Simulation summary

Compound & Space group & System & Functional & Result & expt. \\
\hline
orthorhombic SrHgGeSe4 & Ama2 & at 2 GPa & r2SCAN & calculated band gap 1.40 eV & SrHgGeSe4 (Ama2) at ambient pressure: band gap 2.42 eV (powder) \\
La4Pd5In & P4/mmm & - & r2SCAN & density of states within about 0.2 eV of the Fermi level 0.695 states/eV per atom; shear modulus (Hill average) 16.33 GPa; Young's modulus (Hill average) 45.80 GPa; elastic constant C11 97.38 GPa; elastic constant C12 61.71 GPa; elastic constant C13 66.93 GPa & - \\